Simulation summary

formula; space group; case; functional; remark; result; expt.
monoclinic Zn2As2O7; C2/m, monoclinic; -; HSE06; -; volume 12.0 Å³/atom; Zn2As2O7 (C2/c): volume 12.13 Å³/atom (240 K, diffraction)
SnTe5; P-3m1; (11-23) surface; r2SCAN+rVV10; -; surface energy 0.37 J/m2; -
tetragonal La8Hf15MoIr16; P-4m2, tetragonal; no spin; r²SCAN; -; calculated band gap 0.00 eV; -
monoclinic Nd2CoGe2; C2/m, monoclinic; (20-1) surface plane; r²SCAN; -; work function 2.54 eV; -
triclinic Cu2ZnGeTeS3; P1, triclinic; -; HSE06; -; calculated band gap 1.49 eV; -
rhombohedral Ag3Sb4Te8; R-3m, rhombohedral; -; r2SCAN+rVV10; -; formation energy -0.10 eV/atom; -
tetragonal KLiSe; P4/nmm, tetragonal; As_Se center; the study of a defect (r2SCAN+rVV10, against HSE06's band edges); -; defect's formation energy in mid-gap, under the growth that favours it 0.72 eV; -
tetragonal LaNiSbO; P4/nmm, tetragonal; (110) surface plane; RPBE; -; "adsorption energy of H by RPBE -0.27 eV; adsorption energy of S by RPBE -1.313 eV; adsorption energy of H less that of S by RPBE 1.05 eV"; -
1T-VS2; -; -; r2SCAN+rVV10; -; "density 3.62 g/cm³; energy above competing phases 27 meV/atom; cohesive energy 4.72 eV/atom; states at Fermi level 0.15 per eV per atom"; -
alpha-ZrSi; Pnma, orthorhombic; (210) surface plane; r²SCAN; -; adsorption energy of whole H2 in r2SCAN -0.34 eV; -
Ag16Be7MnGe8S32; I-4; -; r2SCANh; -; formation energy -0.56 eV/atom; -
cubic Ru2MoAl; Fm-3m, cubic; (331) surface plane; r²SCAN; -; surface energy 2.43 J/m2; -
monoclinic Cu2ZnGeTe3S; Cm, monoclinic; -; HSE06 with spin-orbit coupling; -; "overall share of the valence edge's spins on one axis in HSE06 50 %; spin splitting at the conduction edge in HSE06 22 meV; linear coefficient of the conduction edge's spin splitting in HSE06 0.61 eV Å; share of Rashba's pattern in the conduction edge's spins in HSE06 81 %; share of the conduction edge's spins on one axis in HSE06 85 %; overall share of the conduction edge's spins on one axis in HSE06 84 %"; -
SrCo2V2O8; I41/acd; -; r2SCAN+U; -; "density 4.56 g/cm³; energy above competing phases -9 meV/atom"; -
rhombohedral Zr12Nb4C15F; R3m, rhombohedral; no spin; r²SCAN; -; "density 6.81 g/cm³; cohesive energy 7.54 eV/atom; states at Fermi level 0.155 per eV per atom"; -
orthorhombic AgGePS; Pca21, orthorhombic; -; r²SCAN; -; "density 4.69 g/cm³; energy above competing phases 3 meV/atom; cohesive energy 3.45 eV/atom"; -
α-Gd2Si2O7; -; -; an estimate of Ce³⁺'s light (r2SCAN+U ΔSCF and a learned potential's force constants, scaled to measurement); -; estimated energy of Ce³⁺'s 5d-4f emission 3.30 eV; -
hexagonal ScHfSn; P63/mmc, hexagonal; -; r²SCAN; -; "density 8.75 g/cm³; energy above competing phases 113 meV/atom; cohesive energy 5.00 eV/atom; states at Fermi level 1.01 per eV per atom"; -
monoclinic ScZr4N4; C2/m, monoclinic; -; r²SCAN; -; net magnetic moment 0.00 μB/atom; -
triclinic Ga24WB7N32; P1, triclinic; -; r²SCAN; -; formation energy -0.54 eV/atom; -
orthorhombic Y3IrO; Cmcm, orthorhombic; -; r2SCAN+rVV10; -; calculated band gap 0.00 eV; -
monoclinic AgCuGeSe3; Cc, monoclinic; (021) surface plane; r²SCAN; -; surface energy 0.33 J/m2; -
LiGaSe2; I-42d; (110) surface; r2SCAN+rVV10; -; surface energy 0.56 J/m2; -
cubic La6FeSn2; Fm-3m, cubic; -; r²SCAN; -; volume 30.9 Å³/atom; -
trigonal Zr2O; P312, trigonal; -; RPBE; −0.84 eV on another face; adsorption energy of H by RPBE -1.103 eV; -
monoclinic HoCl2F; C2/c, monoclinic; (100) surface plane; r2SCAN+rVV10; 4f levels left out; "semilocal electron affinity 2.87 eV; semilocal ionisation energy 8.27 eV"; -
tetragonal HgSb2; I4122, tetragonal; (100) surface plane; r2SCAN+rVV10; -; surface energy 0.44 J/m2; -
hexagonal YRh2Si; P63/mmc, hexagonal; -; r2SCAN+rVV10; -; formation energy -1.07 eV/atom; -
Y8Rh5C12; C2/m; -; r²SCAN; -; bulk modulus 117 GPa; -
InSbTe3; P2/m; no spin; r2SCAN+rVV10; -; volume 32.1 Å³/atom; -
orthorhombic La2Ni2Ir; Immm, orthorhombic; -; r2SCAN+rVV10; -; "shear modulus 18 GPa; Young's modulus 50 GPa"; -
orthorhombic Pd4Si; Cmmm, orthorhombic; -; r²SCAN; -; adsorption energy of H by r2SCAN -0.45 eV; -